formula	symmetry	experiment	functional	remark	V/N [Å^3/atom]
TaMo	P4/nmm	-	DFT (r2SCAN)	-	16.7
CaNi2Pd2Ga6	Amm2, No. 38	-	PET-OMat-S (machine-learned potential)	-	16.3
Sr8MgIn2	Immm, No. 71	-	DFT (r2SCAN)	-	41.9
Rb2K2Mg4BiSb3	I4mm	-	DFT-PBEsol	-	32.8
BiSb6As	R3m, No. 160	-	MACE-MPA-0 (machine-learned potential)	-	31.9
TaCoAl2	P4/mmm	-	PET-OMat-S (machine-learned potential)	-	14.1
FeCo4Pd3Pt3Cu	Pm, No. 6	-	hybrid DFT (HSE06)	doubtful: the cell isn't fully relaxed	14.0
D022 VAl3	I4/mmm, No. 139	-	DFT-PBEsol	-	14.4
Ba2AuAs	Immm, No. 71	-	PET-OMat-S+D3(BJ) (machine-learned potential)	-	31.2
InGaSSe2	R3m	-	rev-vdW-DF2	-	24.8
chalcopyrite ZnSiAs2	-	-	PET-OMAD-S (machine-learned potential)	-	21.4
KIO2F2	Pca21, No. 29	volume 17.53 Å³/atom (diffraction)	hybrid DFT (HSE06)	-	18.3